When orthorhombic Ru₂Si₃ is calculated with revPBE+D3, the lattice parameter a is 10.919 Å, the lattice parameter b is 8.899 Å and the c lattice constant is 5.478 Å. In experiments on it, a = 10.991, b = 8.905, c = 5.495 Å (diffraction, on the paper's own axes).
We ran HSE06+D3 on Li₂In₂SiSe₆ [Cc, monoclinic] and found that its formation energy is -0.88 eV per atom.
We ran PBEsol on rock-salt CoO [Fm3̄m, cubic] (remark: without LO-TO splitting) and found that its highest-frequency Γ mode without LO–TO splitting is 372 cm^-1. When CoO (Fm-3m) is measured, the highest zone-centre phonon is 335.2 cm⁻¹ (295 K, infrared reflectivity).
We ran HSE06+D3 on full-Heusler Ru₂TiSi and found that its formation energy is -1.28 eV per atom.
When Pb₂MnO₄ [P4̄2₁c, tetragonal] (r2SCAN+U relaxed structure) is calculated with LC-ωPBE, the theoretical band gap is 7.25 eV.
When KAsSe₂ [Cc, monoclinic] is calculated with r2SCAN+rVV10, the formation energy is -0.71 eV per atom.
When CsTa₃O₆(SeO₃)₂ [P3̄m1, trigonal] (geometry: r2SCAN) is calculated with G0W0@PBE, the theoretical minimum direct band gap is 4.53 eV.
We ran r2SCAN0 on LaOBr [P4/nmm] and found that its lattice parameter a is 4.130 Å and its c lattice constant is 7.630 Å. As measured, it has a = 4.162, c = 7.381 Å (tetragonal layered, powder XRD).
When paraelectric SbSI [Pnma] is calculated with r2SCAN+D4, the static dielectric constant is 161.0. In experiments on SbSI (phase not stated), the static permittivity is 2000 (273 K, at 100 kHz).
We ran PBE+D3 on dolomite CaMg(CO₃)₂ [R3̄, rhombohedral] and found that its formation energy is -2.22 eV per atom. In experiments on CaMg(CO3)2 (R-3), the formation enthalpy is -2328 kJ/mol (dolomite, 298 K).
We ran BEEF-vdW on hcp Ru [P6₃/mmc, hexagonal] and found that its elastic stiffness coefficient c33 is 611 GPa, its elastic stiffness coefficient c44 is 177 GPa and its elastic stiffness coefficient c66 is 186 GPa. In experiments on it, the C33 is 624.2 GPa (hcp), the C44 is 180.6 GPa (hcp, single crystal, 298 K, adiabatic) and the C66 is 191.3 GPa (hcp, single crystal, 173 K).
When L12 FeNi₃ is calculated with AM05, the orientation-averaged shear modulus G is 112 GPa, the aggregate Young's modulus is 288 GPa, the polycrystalline Poisson's ratio ν is 0.287, the elastic stiffness coefficient c11 is 318 GPa, the elastic stiffness coefficient c12 is 179 GPa and the elastic stiffness coefficient c13 is 179 GPa. Experiment gives FeNi3 (Pm-3m) a C11 of 250.8 GPa (rectangular parallelepiped resonance) and a C12 of 148 GPa (298 K).